At the r²SCAN+rVV10 level, TiWO5 (I4mm) (remark: doubtful) shows a CBM effective mass of 0.41 mₑ.
According to PBE+U, Cs2RbNiF6 (C2/m) has a net magnetization of 0.30 μ_B/atom.
At the PBEsol level, beta-Sn (I41/amd) shows a mean atomic volume of 27.4 Å^3/atom. As measured, it has a volume of 27.06 Å³/atom (298 K, diffraction).
At the PBEsol level, CdIn4As4S (R3m) (+1.5% biaxial strain in the (10-10) plane, other dimensions held) shows a computed bandgap energy of 0.00 eV.
At the PET-OMAD-S (machine-learned potential) level, stannite-type CZTS (+0.75% shear strain between [110] and [001]) shows an energy relative to the unstrained structure of 0.152 meV/atom and a stress in shear of 0.317 GPa.
At the AM05 level, ordered Ga0.25Al0.75S (I-42m) (at 5 GPa) shows an electronic density of states near the Fermi level (within about 0.2 eV) of 0.088 states/eV per atom.
According to rev-vdW-DF2, Si5C7 (Amm2) (at 1.5 GPa) has an a of 6.528 Å, a lattice constant b of 2.826 Å, a c lattice constant of 16.36 Å, a volumetric mass density of 2.470 g cm⁻³, a mean NN distance of 1.667 Å and a smallest first-neighbour distance of carbon of 1.437 Å.
At the MACE-MPA-0 (machine-learned potential) level, K3MoI6 (Fm-3m) shows a mean atomic volume of 46.2 Å^3/atom.